Within vdW-DF3-opt1, a (100)-oriented surface of MoPt2 intermetallic (Immm) (film thickness 9.6 Å) (remark: doubtful: it includes the strain energy of another functional's geometry) is found to have a surface energy of 2.69 J/m².
Si incorporated on the P sublattice (Si_P) in a sheet of GeP (1 out of 24) was studied in HSE06 (remark: doubtful: a missing or small moment may come from starting with too little spin, or none), where its substitution energy equals 1.77 eV.
Within r²SCAN+rVV10, BGa4In2P7 (Cm) is found to have a calculated widest gap near the Fermi level of 0.949 eV and a calculated gap between filled and empty levels of 0.949 eV.
A (11-20)-oriented surface of NaLiZnTe2 (sodium lithium zinc telluride) (P3m1) (film thickness 6.6 Å) was studied in r2SCAN, where its surface energy equals 0.32 J/m².
Within HISS, a (100)-oriented surface of FeBi2F8 (iron bismuth fluoride) (C2/m) (film thickness 9.3 Å) is found to have a calculated band gap of 3.20 eV.
Pt substituting for Au in Li2AuSn2 (Fddd) (1 in 6) was studied in HISS, where its density of states within about 0.4 eV of the Fermi level equals 0.234 states/eV per atom.
Within r2SCAN, a (100)-oriented surface of TiIr5 intermetallic (Cmmm) (film thickness 7.6 Å) is found to have a surface energy of 3.25 J/m².
Within r2SCAN, Hf incorporated on the Ta sublattice (Hf_Ta) in TiTaW intermetallic (P3m1) (1 out of 9) is found to have a lattice constant a of 4.538 Å, a lattice constant c of 2.845 Å, a mean distance from the doped site to its 14 nearest neighbours of 3.009 Å and a change in volume per atom of 0.712 %.
Within rev-vdW-DF2, the (101) surface of Ta4GeSi (P4/mcc) (3.9 Å film) is found to have a density of states within about 0.2 eV of the Fermi level of 0.857 states/eV per atom.
Within r2SCAN, V3B2 (vanadium boride) (P4/mbm) is found to have a volume of 9.8 Å³ per atom. In the lab, it shows a volume of 10.02 Å³/atom (diffraction).
Within HISS, a (100)-oriented surface of CuOSSc (P4/nmm) (film thickness 10.8 Å) (remark: doubtful: the cells may differ in a second way, such as a distortion that only some of them made, so their differences needn't come from the stated change) is found to have an ionization energy of 5.00 eV.
SrMg3Ag2 intermetallic (P6/mmm) was studied in HISS, where its density of states within about 0.4 eV of the Fermi level equals 0.430 states/eV per atom.
Within LDA, a (100)-oriented surface of IO3Rb (Pmn21) (film thickness 12.6 Å) is found to have an ionization energy of 6.18 eV.
Mg3Pd3Ga2 intermetallic (Cmcm) was studied in PBEsol, where its density of states within about 0.4 eV of the Fermi level equals 0.349 states/eV per atom, its shear modulus (Hill average) equals 22.20 GPa, its Young's modulus (Hill average) equals 61.46 GPa, its Poisson's ratio (Hill average) equals 0.385, its longitudinal speed of sound in a polycrystal equals 4.248 km/s and its transverse speed of sound in a polycrystal equals 1.840 km/s.
Within PET-OMAD-S (machine-learned potential), a (010)-oriented surface of AgCu5 intermetallic (Cmmm) (film thickness 10.9 Å) is found to have a surface energy of 1.96 J/m².
LaAu4Ag2 (I4/mmm) was studied in r2SCAN, where its formation energy equals -0.48 eV per atom.